Al$_2$O$_4$Ra in I-4, No. 82 was studied in HSE, where its calculated band gap equals 5.4 eV.
AgAsO$_3$ in C2/m, No. 12 was studied in r²SCAN, where its calculated band gap equals 1.2 eV.
Cs$_2$F$_6$HgSi in Fm-3m, No. 225 was studied in r²SCAN, where its calculated band gap equals 5.2 eV.
Within B3LYP, Cd$_2$O$_7$PV in Cm, No. 8 is found to have a calculated band gap of 4.7 eV.
CsO$_9$W$_3$ in P6/mmm, No. 191 was studied in r²SCAN, where its calculated band gap equals 0.0 eV.
CaKPdSb in Pnma, No. 62 was studied in HSE, where its calculated band gap equals 0.3 eV.
Measurements on TiOBr (Pmmn) find a band gap of 1.65 eV. Within r²SCAN, TiOBr in Pmmn is found to have a calculated band gap of 0.3 eV.
BaF$_6$Mg$_2$ in Fm-3m, No. 225 was studied in HSE, where its calculated band gap equals 9.7 eV.
Within HSE, Co$_2$GeO$_6$Rb in P312, No. 149 is found to have a calculated band gap of 2.9 eV.
Within HSE, AuGa$_2$HO$_4$ in R-3m, No. 166 is found to have a calculated band gap of 1.7 eV.
Within HSE, Tl6ThI10 in C2/m is found to have a calculated band gap of 3.0 eV.
Within HSE, SbAsP2Se6 in P1 is found to have a calculated band gap of 0.7 eV.
MnO$_4$Se in Cmcm, No. 63 was studied in r2SCAN+U+rVV10, where its calculated band gap equals 2.5 eV.
Be$_3$F$_2$H$_4$ in C2, No. 5 was studied in HSE, where its calculated band gap equals 7.5 eV.
AgBrF$_4$ in I4/mcm, No. 140 was studied in r²SCAN, where its calculated band gap equals 1.9 eV.
Within r²SCAN, Ca2MgMn2As2O2 in R-3m is found to have a calculated band gap of 0.0 eV.
Within GGA-PBE, CrN$_4$V$_3$ in P-6m2, No. 187 is found to have a calculated band gap of 0.0 eV.
Within r²SCAN, BCFe$_6$ in P2$_1$/m, No. 11 is found to have a calculated band gap of 0.0 eV.
Br$_6$KLuRb$_2$ in P2$_1$/c, No. 14 was studied in r2SCAN+rVV10, where its calculated band gap equals 4.9 eV.
Within HSE, In$_2$Lu$_4$O$_9$ in Pmm2, No. 25 is found to have a calculated band gap of 2.6 eV.
Al$_2$Au$_2$Eu in I4/mmm, No. 139 was studied in r²SCAN, where its calculated band gap equals 0.0 eV.
Within HSEsol, LiSrMg3Bi3 in R3m is found to have a calculated band gap of 1.1 eV.
As measured, O2Ti (phase not stated) has a band gap of 3.0 eV (298 K). Within r2SCAN+U, OII-O$_2$Ti (spin-unpolarized) is found to have a calculated band gap of 2.5 eV.
Within DD-RSH-CAM, LiBF4 in I41/a is found to have a calculated band gap of 16.5 eV.
Within HSE, Ba2(OH)4·3H2O in Pm is found to have a calculated band gap of 5.5 eV.
Within r²SCAN, AlAuBe in F-43m, No. 216 is found to have a calculated band gap of 0.0 eV.
Cl$_2$O$_{21}$Pb$_{10}$Si$_6$ in P6$_3$/m, No. 176 was studied in HSE, where its calculated band gap equals 3.8 eV.
When Zn(IO3)2 (P21) is measured, the band gap is 3.9 eV (powder, optical absorption edge). Zn(IO3)2 in P21 was studied in r2SCAN+D4, where its calculated band gap equals 3.6 eV.
BaCaMo$_2$O$_8$ in P-3m1, No. 164 was studied in DD-r2SCANH with spin-orbit coupling, where its calculated band gap equals 8.1 eV.
RbLu2OF5 in Pm was studied in HSE, where its calculated band gap equals 6.6 eV.
Within HSE, BaF$_2$O$_5$Ru$_2$ in C2, No. 5 is found to have a calculated band gap of 2.2 eV.
Within HSE, Bi$_2$CuKS$_4$ in Cmc2$_1$, No. 36 is found to have a calculated band gap of 1.4 eV.